Simulation summary

| compound | symmetry | system | lab value | functional | remark | result |
|---|---|---|---|---|---|---|
| Mo2HfO6 | #136 | - | - | HSE06 hybrid DFT | - | calculated band gap 0.00 eV |
| Sn5Te6 | #12 | temperature: 300 | - | Boltzmann equation in PET-MAD, on a structure that the potential relaxed and DFT didn't | without scattering by electrons; metallic, and in good metals electrons carry most of the heat; the lattice part leaves out scattering by electrons, so may be too high | lattice thermal conductivity along b at 300 K by the Boltzmann equation in a learned potential 1.08 W/(m K); lattice thermal conductivity along c at 300 K by the Boltzmann equation in a learned potential 1.41 W/(m K) |
| PKU-5 (Al4B6O15) | - | - | - | Slack's formula on r2SCAN's elastic constants | - | lattice thermal conductivity at 300 K by Slack's formula 13.07 W/(m K) |
| Ir3Fe13 (100) surface | #123 | - | - | r2SCAN meta-GGA | - | surface energy 2.68 J/m2 |
| ZnTe | - | carriers: holes, per-atom: 0.1 | - | r2SCAN meta-GGA | - | superconducting temperature with 0.1 holes per atom in r2SCAN 0.0 K; superconducting temperature by anisotropic theory with 0.1 holes per atom in r2SCAN 0.0 K; electron-phonon coupling λ with 0.1 holes per atom in r2SCAN 0.27; logarithmic mean energy of the phonons that couple with 0.1 holes per atom in r2SCAN 9.2 meV |
| ordered Hg0.5Zn0.5Te0.25Se0.75 | #5 | - | - | r2SCAN+rVV10 | - | shear modulus 20 GPa; Young's modulus 53 GPa |
| Sn2Ca3O7 | #36 | - | - | HSE06 hybrid DFT | - | calculated least direct gap 4.48 eV; calculated band gap with spin-orbit coupling 4.45 eV |
| Sc2TeI2 | #166 | - | - | r2SCAN+rVV10 | - | spin polarisation of the current, negative for the minority spin 0.00 %; root-mean-square Fermi velocity 4.44 10⁵ m/s; lowest plasma frequency of any direction 0.48 eV; resistivity times mean free path 26.9 10⁻¹⁶ Ω m²; resistivity times mean free path, along the best axis 18.1 10⁻¹⁶ Ω m²; resistivity times mean free path, along the worst axis 914.7 10⁻¹⁶ Ω m² |
| alpha-Sb2Te3 | - | - | - | r2SCAN+rVV10 | - | net magnetic moment 0.00 μB/atom |
| InPS4 | #82 | - | - | HSEsol | - | formation energy -0.47 eV/atom |
| Cu8Si | I4/mmm | - | - | anisotropic Eliashberg theory in r2SCAN | - | superconducting temperature by anisotropic Eliashberg theory in r2SCAN, with any correction for spin-orbit coupling 0.0 K |
| orthorhombic Nb2BaO6 | #20 | - | - | r2SCAN meta-GGA | - | lattice thermal conductivity along a at 300 K by the Boltzmann equation in r2SCAN 2.31 W/(m K); lattice thermal conductivity along b at 300 K by the Boltzmann equation in r2SCAN 1.81 W/(m K); lattice thermal conductivity along c at 300 K by the Boltzmann equation in r2SCAN 1.79 W/(m K); free path beyond which half of the heat is carried at 300 K by the Boltzmann equation in r2SCAN 16.4 nm; mean lattice thermal conductivity with one isotope of each element at 300 K by the Boltzmann equation in r2SCAN 1.97 W/(m K); share of the heat-carrying phonons' scattering that is by four-phonon collisions at 300 K by the Boltzmann equation in r2SCAN 10.4 % |
| LuMnO3 | Pnma | - | - | r2SCAN+U | - | net magnetic moment 0.80 μB/atom |
| CaB2C2 (001) surface | #140 | - | - | r2SCAN meta-GGA | may be polar | surface energy 1.88 J/m2 |
| VCa2N3 | #15 | - | - | r2SCAN+rVV10 | - | density 3.47 g/cm³; energy above competing phases -143 meV/atom; cohesive energy 5.42 eV/atom |
| MgSbF5 | #15 | - | - | an optimally tuned hybrid (PBE-based, with a spin-orbit correction) | - | calculated excess of the least direct gap over the band gap, by the optimally tuned hybrid 0.02 eV |
| Au2MnGeS4 (101) surface | #82 | - | - | r2SCAN meta-GGA | perhaps lowered by a distortion | surface energy 0.16 J/m2 |
| perovskite MnRbF3 | #221 | - | - | r2SCAN+rVV10 | - | formation energy -3.04 eV/atom |
| Th2CN4 | #164 | - | - | r2SCAN meta-GGA | - | volume 16.4 Å³/atom |
| ZrSe3 | #11 | - | optical gap = 1.25 eV (ZrSe3 type) | G0W0@r2SCAN | - | electrons' onset of fast impact ionisation by G0W0 4.59 eV; calculated band gap by G0W0, as the ionisation rates use it 1.30 eV; holes' onset of fast impact ionisation by G0W0 4.0 eV; lifetime of electrons 15 eV above the conduction bottom by G0W0 0.58 fs |
| Ti2CSb | #194 | - | - | r2SCAN meta-GGA | - | volume 14.9 Å³/atom |
| ScSb3Te6 | #166 | - | - | optB86b-vdW | - | calculated band gap 0.54 eV |
| CuScSi | #189 | - | - | r2SCAN meta-GGA | - | net magnetic moment 0.00 μB/atom |
| GaP | - | - | thermal conductivity = 77 W/(m K) (300 K, handbook value), thermal conductivity = 0.77 W/(cm K) (300 K, n-type) | HSE06 hybrid DFT | - | lattice thermal conductivity along a at 300 K by the Boltzmann equation in HSE06 106.43 W/(m K); lattice thermal conductivity along b at 300 K by the Boltzmann equation in HSE06 106.43 W/(m K); lattice thermal conductivity along c at 300 K by the Boltzmann equation in HSE06 106.43 W/(m K); free path beyond which half of the heat is carried at 300 K by the Boltzmann equation in HSE06 800.7 nm; mean lattice thermal conductivity with one isotope of each element at 300 K by the Boltzmann equation in HSE06 118.36 W/(m K); share of the heat-carrying phonons' scattering that is by four-phonon collisions at 300 K by the Boltzmann equation in HSE06 15.3 % |
| Pb3Y | #221 | - | - | r2SCAN meta-GGA | - | bulk modulus 55 GPa |
| SnRh7 | #225 | - | - | r2SCAN meta-GGA | - | volume 14.4 Å³/atom |
| La2Ru2Si2C | C2/m | - | - | r2SCAN meta-GGA | - | net magnetic moment 0.00 μB/atom |
| V6Ni11O26 | #2 | - | - | r2SCAN+U | - | formation energy -1.80 eV/atom |
| HfSr6O8 | #225 | - | - | HSE06 hybrid DFT | - | calculated band gap 5.14 eV |
| AlYGeO5 | #55 | - | - | an independent-particle absorption spectrum (r2SCAN, shifted to HSE06's gap) | - | calculated height of the onset of absorption above the band gap 0.12 eV; birefringence at 589 nm 0.023 |
| Sc3GaTi2O10 | P21 | - | - | r2SCAN+U | - | density 4.41 g/cm³; energy above competing phases 45 meV/atom |
| Fe2Zn | I4/mmm | - | - | r2SCAN+rVV10 | - | largest atomic moment 2.72 μB; magnetisation 1.63 T; size of the spin polarisation at Fermi level 49 %; lead of parallel spins over the best other order 64 meV per magnetic atom |